Computed values

formula & symmetry & case & theory & result & measured \\
\hline
RbFeTe2 & F222 & - & r2SCAN+rVV10 & volume 33.5 Å^3/atom & - \\
calcite-type zinc carbonate & - & - & r2SCAN+U & formation energy per atom -1.66 eV per atom & formation enthalpy -812.78 kJ/mol (298.15 K) \\
Hf3GeO8 & Pca21 & - & HSE & computed smallest valence-to-conduction band separation at the same k-point 5.29 eV; crystal density 9.54 g/cm³; ΔE vs. competing phases 46 meV per atom & - \\
Cd2Mn3O8 & C2/m & pH: 14 & a Pourbaix diagram (r2SCAN, with tabulated energies of ions and oxides) & maximum aqueous decomposition free energy ΔG_pbx between 0.6 and 1.5 V at pH 14 0.08 eV per atom; highest atomic fraction in aqueous or gaseous species (excluding O and H atoms) at pH 14 over the potential range 0.6 to 1.5 V 100 %; volume ratio of oxygen-containing solid products to the parent phase at its least stable potential between 0.6 and 1.5 V at pH 14 0.0 & - \\
(C2H8N)2(Br2)Br2 & P-1 & - & r2SCAN+D4 & crystal density 2.21 g/cm³; ΔE vs. competing phases 86 meV per atom & - \\
Zn2GaPN4 & Pc & - & r2SCANh & computed Eg 3.90 eV & - \\
Ba3BiAs & R3c & - & r²SCAN & volume 47.7 Å^3/atom & - \\
SrAu2SnS4 & I222 & - & HSE & computed Eg 1.42 eV & - \\
Ni9O10 & P-1 & - & r2SCAN+U & crystal density 6.39 g/cm³ & - \\
BaMn4SiP2 & P4/mmm & - & r²SCAN & net magnetic moment μ 0.00 μ_B/atom & - \\
NaTlO2 & R-3m & - & r²SCAN & volume 13.4 Å^3/atom & - \\
B2O3 & Fdd2 & compare: structure & RPBE & volume calculated with the RPBE functional 14.31 Å^3/atom; ΔEf (RPBE) -2.267 eV per atom & B2O3 (P3121): volume 9.05 Å³/atom (diffraction); B2O3 (phase not stated): formation enthalpy -1273.5 kJ/mol (298.15 K) \\